DFT results

* tetragonal CHN (I4mm): HISS calculated smallest direct gap 9.587 eV
* CS2 (Pnma): r2SCAN+D4+SOC calculated smallest direct gap 3.604 eV
* triclinic C16H11ClO (P1), +1% biaxial strain in the (001) plane, other dimensions held: r2SCAN+D3(BJ)-ATM calculated smallest direct gap 2.424 eV
* monoclinic La2C2As4ClF (Pm): HSE06 calculated smallest direct gap 1.543 eV
* monoclinic TeSO4 (C2/c): r2SCAN+D3(BJ) calculated smallest direct gap 2.903 eV
* rhombohedral Pb7SSe5Te (R3m), +3% uniaxial strain along [0001]: GW (G0W0 from r2SCAN) calculated smallest direct gap 0.785 eV
* Al4SiC4 (P63mc): HSE06 calculated smallest direct gap 2.711 eV [expt.: smallest direct gap 3.2 eV (hexagonal wurtzite-type Al4SiC4, phase modulated spectroscopic ellipsometry)]
* Ca2GeO4 (I4/mmm), at 16 GPa: PBEsol calculated smallest direct gap 4.690 eV
* orthorhombic SnZrLi8O8 (Amm2): HSE06 calculated smallest direct gap 5.083 eV
* orthorhombic NbAlF8 (Amm2): GW (G0W0 from HSE06) calculated smallest direct gap 9.997 eV
* orthorhombic Ag2TlCsBr4 (I222): SOGGA calculated smallest direct gap 2.807 eV
* RbK5As2 (P3m1): PBEsol (remark: doubtful: the gap is so narrow that the bands may be crossed or inverted) calculated smallest direct gap 0.192 eV
* orthorhombic ScGa5N6 (Pmm2): HSE06 calculated smallest direct gap 3.186 eV
* orthorhombic MgHg3S2Se2 (Cmm2): HSE06 calculated smallest direct gap 0.990 eV, median energy of the optical transitions 4.762 eV
* trigonal Hg3SSe2 (P3m1), -1% uniaxial strain along [0001]: CAM-B3LYP calculated smallest direct gap 2.261 eV
* monoclinic C9H10P2 (P21): optB88-vdW calculated smallest direct gap 3.166 eV